Computed values

GW (G0W0 from PBE) predicts that AlGaScN3 (P3m1) (lattice parameters set to ScInAlN3 values) has a computed E_gap of 2.3 eV.
HSE06@PBE predicts that aluminum phosphate (I-4) (-2.25% biaxial (001) strain at constant perpendicular cell length) has a computed E_gap of 7.8 eV. When unstrained AlPO4 (phase not stated) is measured, the optical gap is 8.1 eV.
DFT (LDA) predicts that LiYS2O8 (Amm2) (at p = 10 GPa) has a computed E_gap of 5.2 eV.
DFT-PBE gives cubic perovskite lead metastannate a computed E_gap of 1.1 eV. When PbSnO3 (Fd-3m) is measured, the band gap is 2.8 eV (powder, UV-vis diffuse reflectance).
GW (G0W0 from PBE) predicts that Mo2SSe2Te (P3m1) has a computed E_gap of 0.8 eV.
DFT-PBE gives 3C-SiC (F-43m) (+2% biaxial strain in the (001) plane) a computed E_gap of 1.1 eV. Experimentally, unstrained SiC (β, sphalerite, F-43m) has a band gap of 2.3 eV (298 K).
WC gives D022 TiAl3 (I4/mmm) (-2.4% uniaxial strain along [110], other dimensions held) a computed E_gap of 0.0 eV. When unstrained TiAl3 (phase not stated) is measured, the band gap is 0 eV (metallic, no gap).
GW (G0W0 from PBE) predicts that 4H-tin disulfide has a computed E_gap of 1.9 eV. In the lab, it shows a band gap of 2.22 eV (4-layer polytype, optical absorption).
HSE06@PBE predicts that Ge6STe5 (P1) (+1.5% biaxial strain in the (001) plane, other dimensions held) has a computed E_gap of 0.8 eV.
DFT (LDA) gives MoZrS8 (P422) a computed E_gap of 0.0 eV.
DFT-HSE06 predicts that SnGeSeTe (Pmm2) ((001) plane strained biaxially by +1.5%) (remark: doubtful: the step to a band edge, which was taken from another method's bands, may not hold here) has a computed E_gap of 0.0 eV.
r2SCAN+rVV10 predicts that Pb2Ir3La (P6/mmm) has a computed E_gap of 0.0 eV.
PBE0 predicts that hexagonal boron nitride (at p = 6 GPa) has a computed E_gap of 4.9 eV. Measurements on BN (hexagonal, P63/mmc) at ambient pressure find a band gap of 6.4 eV (approximate).
DFT-r2SCAN predicts that Hf3SnO8 (P-4m2) has a computed E_gap of 3.0 eV.
DFT-PBEsol gives Ba3Si4 (P4_2/mnm) ((110) plane strained biaxially by -0.75%) a computed E_gap of 0.0 eV.
rSCAN gives ordered Ga0.875Al0.125Sb (P-4m2) a computed E_gap of 0.6 eV.
GW (G0W0 from PBEsol) predicts that Na3OCl (Pm-3m) (+2% biaxial (111) strain at constant perpendicular cell length) has a computed E_gap of 3.9 eV.
DFT-PBEsol predicts that disilicon dinitride oxide (Cmc2_1) ((100) plane strained biaxially by +1%) has a computed E_gap of 4.8 eV.
PBE0@PBE predicts that ordered Mg0.5Zn0.5O (P3m1) has a computed E_gap of 4.3 eV. As measured, Mg0.5Zn0.5O (alloy) has a band gap of 4.5 eV (film, metastable solid solution).
HSE06@PBE predicts that defect chalcopyrite cadmium gallium selenide (I-4) ((110) plane strained biaxially by -0.75%) has a computed E_gap of 2.3 eV. Experiment gives unstrained CdGa2Se4 (I-4) a band gap of 2.43 eV.
DFT-PBEsol predicts that Mn3AlC (Pm-3m) (spins alternating (111) planes) has a computed E_gap of 0.0 eV.
WC gives a sheet of FeCl2 (on the lattice of FeBr2) a computed E_gap of 0.0 eV.
DFT-r2SCAN gives AlGaO3 (R32) a computed E_gap of 4.8 eV. Measurements on AlGaO3 (alloy, R-3c) find a band gap of 6.45 eV (film, XPS energy-loss onset).
rev-vdW-DF2 gives ordered Sn0.5Ge0.5Te (Pmc2_1) a computed E_gap of 0.0 eV.
DFT-r2SCAN gives Co4GeSi3 (R3) (+2% uniaxial strain along [1-100]) a computed E_gap of 0.0 eV.
PBE0 gives ScYN2 (P4/mmm) a computed E_gap of 1.7 eV.
HSEsol gives ordered InP0.4As0.6 (R3m) a computed E_gap of 0.6 eV. Experimentally, InP0.4As0.6 (alloy, F-43m) has a band gap of 0.79 eV (film, 77 K, photoluminescence).
DFT-PBEsol gives SbBN2 (R3m) a computed E_gap of 0.0 eV.
DFT-HSE06 gives ordered In0.5Al0.5Bi (R3m) (lattice parameters set to InAlSb2 values) a computed E_gap of 0.0 eV.
PBE+D3(BJ) gives PtTaS2Se2 (P-3m1) ((0001) plane strained biaxially by -0.5%) a computed E_gap of 0.0 eV.
B3LYP gives ordered Sc0.5In0.5N (P3m1) ((0001) plane strained biaxially by +1.5%) a computed E_gap of 2.8 eV.
HSE06@PBE gives SnZn2GeN4 (Pc) a computed E_gap of 2.1 eV.